Simulation summary

Crystal & Space group & Functional & Remark & Result & observed \\
\hline
fluorite-type LuH$_{2}$ & - & DFT-PBE & - & a 5.019 angstrom & a = 5.034 Å (fluorite, 298 K) \\
Tl2S & R3 & r2SCAN+D3 & - & a 12.226 angstrom; cell length c 18.316 angstrom & a = 12.2, c = 18.17 Å (distorted anti-CdI2 type, synthetic) \\
ZnWO4 & P2/c & DFT-PBEsol & - & a 4.665 angstrom; lattice parameter b 5.715 angstrom; cell length c 4.908 angstrom; unit-cell angle β 90.59 degrees & a = 4.699, b = 5.729, c = 4.937 Å (single crystal, 293 K, single-crystal X-ray diffraction, on the paper's own axes) \\
L12 Al$_{3}$Sc & - & r2SCANh & - & a 4.082 angstrom & a = 4.103 Å (L12 ordered cubic, 300 K) \\
SrTa2O6 & Pnma & DFT-PBE & - & a 11.160 angstrom; lattice parameter b 7.698 angstrom; cell length c 5.666 angstrom & a = 11.013, b = 7.632, c = 5.621 Å (diffraction, on the paper's own axes) \\
nickel silicide (Ni$_{2}$Si) & Pnma, #62 & vdW-DF-cx & - & a 4.946 angstrom; lattice parameter b 3.711 angstrom; cell length c 7.017 angstrom & a = 7.061, b = 4.992, c = 3.741 Å (orthorhombic Co2Si-type, 300 K, Pbnm setting, powder x-ray diffraction, on the paper's own axes) \\
marcasite-type RuAs$_{2}$ & Pnnm, #58 & optB86b-vdW & - & a 5.458 angstrom; lattice parameter b 6.209 angstrom; cell length c 2.992 angstrom & a = 5.428, b = 6.183, c = 2.969 Å (diffraction, on the paper's own axes) \\
CaTa4O11 & P6322 & optB86b-vdW & - & a 6.230 angstrom; cell length c 12.335 angstrom & a = 6.213, c = 12.265 Å (diffraction) \\
half-Heusler PdErSb & - & DFT-r2SCAN & - & a 6.520 angstrom & a = 6.472 Å (single crystal, single-crystal X-ray diffraction) \\
BaLiB$_{9}$O$_{15}$ & R$\bar{3}$c, #167 & DFT-r2SCAN & - & a 11.022 angstrom; cell length c 17.059 angstrom & a = 10.982, c = 17.067 Å (diffraction) \\
monoclinic Ga$_{2}$S$_{3}$ & - & vdW-DF3-opt2 & - & a 11.124 angstrom; lattice parameter b 6.403 angstrom; cell length c 7.061 angstrom; unit-cell angle β 121.04 degrees & a = 11.121, b = 6.409, c = 7.012 Å (powder, synchrotron X-ray diffraction, on the paper's own axes) \\
intermetallic YAu$_{3}$ & Pmmn, #59 & DFT-PBEsol & - & a 4.966 angstrom; lattice parameter b 6.064 angstrom; cell length c 5.086 angstrom & - \\
alpha-MnSO$_{4}$ & - & MS2 & - & a 5.269 angstrom; lattice parameter b 8.073 angstrom; cell length c 6.810 angstrom & a = 5.267, b = 8.046, c = 6.848 Å (diffraction, on the paper's own axes) \\
B2 CuSc & - & r2SCANh & - & a 3.241 angstrom & a = 3.256 Å (diffraction) \\
intermetallic ErAu$_{2}$ & I4/mmm, #139 & DFT-PBEsol & - & a 3.648 angstrom; cell length c 8.869 angstrom & a = 3.662, c = 8.92 Å (MoSi2 type) \\
Heusler GaHfNi$_{2}$ & - & HSEsol & - & a 5.983 angstrom & a = 6.045 Å (diffraction) \\
manganese boride (MnB$_{4}$) & P2$_{1}$/c, #14 & RPBE & - & a 5.468 angstrom; lattice parameter b 5.378 angstrom; cell length c 5.501 angstrom; unit-cell angle β 114.78 degrees & a = 5.476, b = 5.367, c = 5.502 Å (monoclinic, Peierls-distorted, single crystal, 300 K, P21/c setting, single-crystal X-ray diffraction, on the paper's own axes) \\
CsSCN & Pnma, #62 & DFT-HSE06 & - & a 8.174 angstrom; lattice parameter b 6.513 angstrom; cell length c 8.445 angstrom & a = 7.978, b = 6.332, c = 8.332 Å (diffraction, on the paper's own axes) \\
LiAlO2 & P41212 & DFT-PBEsol & - & a 5.171 angstrom; cell length c 6.258 angstrom & a = 5.169, c = 6.268 Å (γ, tetragonal) \\
D03 Fe3Ga & Fm-3m & BEEF-vdW & - & a 5.815 angstrom & a = 5.812 Å \\
α-NiS & P63/mmc & PBE+D3 & D3 may have made this false & a 3.408 angstrom; cell length c 5.145 angstrom & a = 3.42, c = 5.3 Å (β, B8) \\
alpha-FeLiPO$_{4}$ & - & r2SCAN0 & - & a 10.254 angstrom; lattice parameter b 5.971 angstrom; cell length c 4.653 angstrom & a = 10.343, b = 6.018, c = 4.701 Å (olivine (triphylite), 300 K, Pnma setting, powder XRD, on the paper's own axes) \\
aluminum iodide (AlI$_{3}$) & P2$_{1}$/c, #14 & HSEsol & - & a 9.686 angstrom; lattice parameter b 6.192 angstrom; cell length c 11.999 angstrom; unit-cell angle β 107.90 degrees & - \\
intermetallic Lu$_{5}$In$_{3}$ & P6$_{3}$/mcm, #193 & r2SCAN+D3 & - & a 8.778 angstrom; cell length c 6.325 angstrom & - \\
strontium iron arsenide (SrFe$_{2}$As$_{2}$) & I4/mmm, #139 & optB86b-vdW & - & a 3.901 angstrom; cell length c 12.022 angstrom & a = 3.929, c = 12.317 Å (ThCr2Si2 type, single crystal, 250 K, single-crystal x-ray diffraction) \\
ilmenite-type TiCoO$_{3}$ & - & rVV10 & - & a 5.096 angstrom; cell length c 13.991 angstrom & a = 5.066, c = 13.918 Å (ilmenite type, 298 K, X-ray diffraction) \\
HoCoO3 & Pnma & r2SCAN+U & - & a 5.403 angstrom; lattice parameter b 7.334 angstrom; cell length c 5.105 angstrom & a = 5.416, b = 7.375, c = 5.144 Å (diffraction, on the paper's own axes) \\
rutile OsO$_{2}$ & - & BEEF-vdW & - & a 4.529 angstrom; cell length c 3.226 angstrom & a = 4.51, c = 3.19 Å (tetragonal) \\
Mn3O4 & I41/amd & r2SCAN+D3 & D3 may have made this false & a 5.733 angstrom; cell length c 9.385 angstrom & a = 5.762, c = 9.47 Å (hausmannite) \\
hcp Ru & P6$_{3}$/mmc, #194 & RPBE & - & a 2.735 angstrom; cell length c 4.311 angstrom & a = 2.7, c = 4.28 Å (hcp, 298 K) \\
CdK$_{3}$B$_{5}$O$_{10}$ & P2$_{1}$/c, #14 & revPBE & it relaxed far from the starting structure & a 8.065 angstrom; lattice parameter b 20.001 angstrom; cell length c 8.680 angstrom; unit-cell angle β 121.05 degrees & - \\
Ag$_{2}$GeS$_{3}$ & Cmc2$_{1}$, #36 & LAK & - & a 12.190 angstrom; lattice parameter b 7.222 angstrom; cell length c 6.521 angstrom & a = 11.788, b = 7.075, c = 6.343 Å (300 K, synchrotron powder XRD, on the paper's own axes) \\